Computed values

At the PET-OMat-S (machine-learned potential) level, the ruthenium silicide RuSi2 (Fm-3m) shows a lowest zone-centre optic mode frequency (negative when imaginary) of 270.8 1/cm. At the PBE level, ZnTiIr2 (Fm-3m) (-2.4% biaxial strain in the (111) plane, other dimensions held) shows a lowest zone-centre optic mode frequency (negative when imaginary) of 172.5 1/cm. According to r2SCAN, the sodium platinum oxide Na2PtO2 (Immm) (+0.5% uniaxial strain along [001]) has a lowest zone-centre optic mode frequency (negative when imaginary) of 136.5 1/cm, a mean electronic dielectric constant ε∞ of 4.143 and a zero-frequency electronic refractive index (directional average) of 2.035. According to PBEsol, NbSi2 (I4/mmm) (on the lattice of WSi2) has a lowest zone-centre optic mode frequency (negative when imaginary) of 310.7 1/cm. At the MACE-MPA-0 (machine-learned potential) level, the gold chromium sulfide AuCrS2 (P-3m1) shows a lowest zone-centre optic mode frequency (negative when imaginary) of -78.57 1/cm. At the PBEsol level, akimotoite (MgSiO3) (R-3) (+2% uniaxial strain along [0001]) shows a lowest zone-centre optic mode frequency (negative when imaginary) of 264.7 1/cm. According to PBEsol, CuPt-ordered GaP0.5As0.5 (on the lattice of Al2PAs) has a lowest zone-centre optic mode frequency (negative when imaginary) of 69.53 1/cm. According to PBEsol, the Mg-Li compound MgLi3 (P6_3/mmc) has a lowest zone-centre optic mode frequency (negative when imaginary) of 87.89 1/cm. According to PBEsol+D3, ordered CdS0.5Se0.5 (P-4m2) (+2% uniaxial strain along [100]) has a lowest zone-centre optic mode frequency (negative when imaginary) of 41.81 1/cm. At the PET-OMat-S (machine-learned potential) level, the cobalt nickel silicide CoNiSi2 (P4/mmm) shows a lowest zone-centre optic mode frequency (negative when imaginary) of 106.2 1/cm. At the Stillinger-Weber (force field) level, wurtzite CdTe (P63mc) (-0.8% biaxial strain in the (0001) plane) shows a lowest zone-centre optic mode frequency (negative when imaginary) of 47.66 1/cm. At the optB88-vdW level, Se (P3_121) shows a lowest zone-centre optic mode frequency (negative when imaginary) of 115.9 1/cm. At the PET-MAD-S 1.6 (machine-learned potential) level, CHfNZr (P4/mmm) shows a lowest zone-centre optic mode frequency (negative when imaginary) of 164.6 1/cm. At the MACE-MPA-0 (machine-learned potential) level, the platinum mercury telluride Pt2HgTe3 (P-3m1) shows a lowest zone-centre optic mode frequency (negative when imaginary) of 44.87 1/cm. According to r²SCAN+rVV10, α-OPb (P4/nmm) has a lowest zone-centre optic mode frequency (negative when imaginary) of 86.14 1/cm. According to PBEsol, a two-dimensional crystal of ordered Sn0.5Ge0.5Se2 has a lowest zone-centre optic mode frequency (negative when imaginary) of 65.36 1/cm. At the r²SCAN+D3(BJ)-ATM level, the barium aluminum niobium oxide Ba2AlNbO6 (P4/mmm) shows a lowest zone-centre optic mode frequency (negative when imaginary) of 41.03 1/cm. According to r2SCAN, GeSi3 (C2/m) (at 4 GPa) has a lowest zone-centre optic mode frequency (negative when imaginary) of 95.02 1/cm. According to MACE-MPA-0 (machine-learned potential), BiRuO3 (R3c) has a lowest zone-centre optic mode frequency (negative when imaginary) of 89.61 1/cm. According to PET-OMat-S (machine-learned potential), the Ta-Nb-Ru-Pt compound TaNbRu5Pt (Pmm2) has a lowest zone-centre optic mode frequency (negative when imaginary) of 105.1 1/cm. At the PBEsol level, wurtzite GaSb (P6_3mc) shows a lowest zone-centre optic mode frequency (negative when imaginary) of 37.86 1/cm. At the LDA level, the sodium palladium carbide Na2PdC2 (P-3m1) shows a lowest zone-centre optic mode frequency (negative when imaginary) of 94.07 1/cm. According to PBE, the lutetium gallium oxide LuGa3O6 (Cm) has a lowest zone-centre optic mode frequency (negative when imaginary) of 63.31 1/cm. According to SevenNet-0 (machine-learned potential), Sn2HfSiO8 (Cmm2) has a lowest zone-centre optic mode frequency (negative when imaginary) of 99.46 1/cm. According to PBEsol, CNNbZr (P4/mmm) (+3.6% biaxial strain in the (001) plane) has a lowest zone-centre optic mode frequency (negative when imaginary) of 182.6 1/cm. At the PBEsol level, the lead aluminum tantalum oxide Pb2AlTaO6 (Fm-3m) shows a lowest zone-centre optic mode frequency (negative when imaginary) of 23.31 1/cm, a mean electronic dielectric constant ε∞ of 6.582, a zero-frequency electronic refractive index (directional average) of 2.566 and an extraordinary minus ordinary refractive index of 0.000. According to LDA, ordered In0.5Sc0.5N (P4/mmm) (on the lattice of YScN2) has a lowest zone-centre optic mode frequency (negative when imaginary) of 91.93 1/cm. At the PET-OMAD-S (machine-learned potential) level, ordered Y3In0.5Al0.5N4 (C2/m) (+1.5% uniaxial strain along [100], other dimensions held) shows a lowest zone-centre optic mode frequency (negative when imaginary) of -86.61 1/cm. According to MACE-MPA-0 (machine-learned potential), the Ni-In-Sn compound Ni6InSn (P4/mmm) has a lowest zone-centre optic mode frequency (negative when imaginary) of 108.4 1/cm. According to PBE, cubic F3RbZn (+0.5% biaxial strain in the (111) plane) has a lowest zone-centre optic mode frequency (negative when imaginary) of 108.8 1/cm, a mean electronic dielectric constant ε∞ of 2.501, a zero-frequency electronic refractive index (directional average) of 1.582 and an extraordinary minus ordinary refractive index of -0.001. Measurements on unstrained F3RbZn (Pm-3m) find a refractive index of 1.508 (powder, at 589 nm, grain immersion). According to r2SCAN, the lead tungsten oxide PbWO4 (I4_1/amd) has a lowest zone-centre optic mode frequency (negative when imaginary) of 46.50 1/cm. According to MS2, the thallium lead iodide TlPbI3 (Pm-3m) (at 2 GPa) has a lowest zone-centre optic mode frequency (negative when imaginary) of -42.15 1/cm.